Nb₂WMo₄ (R3m), substitutional tantalum on the niobium site (Ta(Nb)) (site 1 of 2), substitution level 1/8 by DFT-r2SCAN → lattice parameter a 4.511 Å, lattice constant c 19.37 Å, average distance from the dopant site to its 14 nearest neighbors 2.947 Å, lattice volume change on a per-atom basis -0.011 %
Hf₂PtSe₄Te₂, substitutional iodine on the tellurium site (I(Te)) (next to 2 Hf and 1 Pt) in a sheet, substitution level 1/10 by DFT-r2SCAN → lattice parameter a 3.783 Å, cell parameter along the b axis 19.46 Å, out-of-plane distance between the outermost atoms 4.182 Å, average distance from the dopant site to its 3 nearest neighbors 3.190 Å, areal strain based on area per atom -0.783 %
W₃GaAl₃Ge₂ (C2) by DFT-r2SCAN → lattice parameter a 4.829 Å, cell parameter along the b axis 8.356 Å, lattice constant c 6.673 Å
Rb₂AgTaS₄ (P1̄), substitutional selenium on the sulfur site (Se(S)), substitution level 1/16 by DFT-HSE06 → lattice parameter a 6.013 Å, cell parameter along the b axis 7.591 Å, lattice constant c 12.37 Å, average distance from the dopant site to its 2 nearest neighbors 2.540 Å, lattice volume change on a per-atom basis 0.634 %
Co4Pd3Ni3 (P3m1), Zn substituting for Pd (site 3 of 3), 16.7% Zn by DFT-PBEsol → lattice parameter a 2.575 Å, lattice constant c 20.48 Å, average distance from the dopant site to its 12 nearest neighbors 2.588 Å, lattice volume change on a per-atom basis -0.958 %
Sr₃Zn₂Sn₂ (Immm) by DFT-r2SCAN → lattice parameter a 4.601 Å, cell parameter along the b axis 4.880 Å, lattice constant c 19.32 Å
monoclinic ZnMoO₄ by DFT-r2SCAN → lattice parameter a 4.677 Å, cell parameter along the b axis 5.741 Å, lattice constant c 4.870 Å [experiment: a = 4.698, b = 5.738, c = 4.896 Å (single crystal, 293 K, single-crystal X-ray diffraction, on the paper's own axes)]
V2AlC MAX phase (P63/mmc), Ge substituting for Al, 1 in 8 by DFT-r2SCAN → lattice parameter a 2.891 Å, lattice constant c 13.02 Å, average distance from the dopant site to its 12 nearest neighbors 2.788 Å, lattice volume change on a per-atom basis -0.203 %